GGA-PBEsol run on CdHg2Te3(11-20) slab (P3m1), 6.9 Å film finished: IP = 5.00 eV
GGA-PBE run on YScInN3 (Imm2) finished: directionally averaged hole effective mass (harmonic mean) = 0.638 mₑ, VRH shear modulus G = 96.06 GPa, modulus of elasticity (Hill average) = 241.8 GPa, ν (Hill average) = 0.258, v_L (polycrystal) = 6.940 km/s
PW91 run on BaZrP2O8 (P-3m1), Si substituting for P, 1 in 6 finished: net magnetic moment of the simulation cell (spin only) = 1 Bohr magnetons, max. atomic spin moment m_s = 0.340 Bohr magnetons
GGA-PBEsol run on CaLaAlO4(100) slab (I4mm), 7.4 Å film finished: CBM depth below vacuum = 1.49 eV
PBE+D3(BJ) run on Hf2SSe3 (P-3m1), As at the S position, 1 in 6 finished: calculated ε(lowest unoccupied) − ε(highest occupied) = 0.000 eV
GLLB-SC run on wurtzite ZnTe (P63mc), (10-10) surface, 3.8 Å film finished: calculated VBM–CBM gap = 3.40 eV [experiment: ZnTe (P63mc): band gap = 2.3 eV (nanostructure, micro-photoluminescence of single nanowires at room temperature)]
r2SCAN meta-GGA run on Li2TaNbO6 (R3) finished: formation energy per atom = -2.87 eV atom⁻¹
DFT-LDA run on 1T-SnSe2 (P-3m1), 2D sheet, 4 layers finished: calculated VBM–CBM gap = 0.43 eV [experiment: bulk SnSe2 (trigonal, P-3m1): band gap = 0.97 eV]
r2SCAN meta-GGA run on Ga3Al2P3As2 (Cm), Ni at the Al position (next to 1 As and 3 P), 1 in 6 finished: lattice parameter a = 12.93 angstrom, b = 3.917 angstrom, unit cell dimension c = 9.532 angstrom, average distance from the dopant site to its 4 nearest neighbors = 2.279 angstrom, per-atom volume change ΔV/V_0 = -1.282 %
PET-OMAD-S (machine-learned potential) run on RbCuHfN2 (P-4m2) finished: average volume per atom = 18.0 Å³/atom
PET-OMat-S (machine-learned potential) run on NaLuS2 (R-3m), N at the S position, 1 in 14 finished: substitutional energy = 2.65 eV
MACE-MPA-0 (machine-learned potential) run on Hf2GeSiO8 (C2/m) finished: average volume per atom = 10.7 Å³/atom
GGA-PBE run on HgSbTe2(11-20) slab (P-6m2), 10.3 Å film (remark: doubtful) finished: E_surf = -0.01 J m-2
GGA-PBEsol run on ZrNiSi2(100) slab (Pmn2_1), 7.7 Å film finished: workfunction = 4.09 eV
PBE+D3 run on ZnCd3Te4 (P-43m), neutral H interstitial, 32-atom cell finished: calculated largest energy gap near the Fermi level = 1.077 eV, calculated ε(lowest unoccupied) − ε(highest occupied) = 0.000 eV
GGA-PBEsol run on RhPt (R-3m), neutral Rh on the Pt site, 32-atom cell, Rh-rich finished: defect formation energy = -0.07 eV
GGA-PBEsol run on MoIr3(111) slab (Pm-3m), 8.9 Å film finished: density of states within about 0.2 eV of the Fermi energy = 0.707 states/eV per atom
GGA-PBEsol run on Sc3Al2N5 (R-3m) finished: calculated largest energy gap near the Fermi level = 0.268 eV, calculated ε(lowest unoccupied) − ε(highest occupied) = 0.268 eV
GGA-PBE run on TiO2(11-20) slab (P6_222), 9.5 Å film (remark: doubtful: it includes the strain energy of another functional's geometry) finished: E_surf = 0.67 J m-2 [experiment: TiO2 (rutile, P42/mnm): mean surface energy = 2.2 J/m² (calorimetry)]
r2SCAN meta-GGA run on Hf3Ti2MoN6 (Pm), Cl at the N position (next to 1 Hf, 2 Mo and 3 Ti), 8.33% Cl finished: lattice parameter a = 5.500 angstrom, b = 3.145 angstrom, unit cell dimension c = 7.769 angstrom, average distance from the dopant site to its 6 nearest neighbors = 2.510 angstrom, per-atom volume change ΔV/V_0 = 4.891 %
GGA-PBEsol run on YP(001) slab (Fm-3m), 11.2 Å film finished: workfunction = 4.06 eV
GGA-PBE run on alpha-Ti (P63/mmc), neutral H interstitial, 36-atom cell (remark: doubtful: the result may have an error that comes from the set-up or the analysis) finished: density of states within about 0.4 eV of the Fermi energy = 1.245 states/eV per atom
LDA+U run on NaLiCuW2O8 (P1) finished: calculated VBM–CBM gap = 1.45 eV
GGA-PBEsol run on 15R-ZnS(11-20) slab, 7.7 Å film finished: calculated VBM–CBM gap = 2.48 eV [experiment: bulk ZnS (cubic, F-43m): band gap = 3.68 eV (298 K)]